At the AM05 level, perite PbBiO$_{2}$Cl shows a lattice constant a of 5.641 Å, a lattice parameter b of 12.454 Å and a cell parameter along the c axis of 5.587 Å. Measurements on it find a = 5.627, b = 12.425, c = 5.575 Å (diffraction, on the paper's own axes). At the r2SCAN+rVV10 level, α-Ce$_{3}$Al shows a lattice constant a of 6.710 Å and a cell parameter along the c axis of 5.283 Å. When it is measured, a = 7.04, c = 5.45 Å (hexagonal). According to RPBE, PbFe12O19 (P63/mmc) has a lattice constant a of 5.939 Å and a cell parameter along the c axis of 23.476 Å. When PbFe12O19 (P63/mmc) is measured, a = 5.877, c = 23.02 Å (M-type hexagonal ferrite). According to B3LYP, Rb$_{2}$CO$_{3}$ (P2$_{1}$/c, monoclinic) has a lattice constant a of 5.972 Å, a lattice parameter b of 10.164 Å, a cell parameter along the c axis of 7.703 Å and a crystallographic angle β of 94.56 deg. At the r2SCAN meta-GGA level, LaOs$_{2}$ (P6$_{3}$/mmc, hexagonal) shows a lattice constant a of 5.336 Å and a cell parameter along the c axis of 9.321 Å. Experiment gives it a = 5.419, c = 9.083 Å (MgZn2 type (C14)). At the rev-vdW-DF2 level, Cs$_{2}$NaBiCl$_{6}$ (Fm$\bar{3}$m, cubic) shows a lattice constant a of 10.836 Å. As measured, it has a = 10.839 Å (cubic double perovskite, single crystal, 300 K, X-ray diffraction). According to HSE06 hybrid DFT, ZrAu$_{2}$ (I4/mmm, tetragonal) has a lattice constant a of 3.555 Å and a cell parameter along the c axis of 8.846 Å. When it is measured, a = 3.53 Å (MoSi2 type). According to SCAN, B2 RuAl (Pm-3m) has a lattice constant a of 2.966 Å. Experiment gives RuAl (Pm-3m) a = 2.992 Å (diffraction).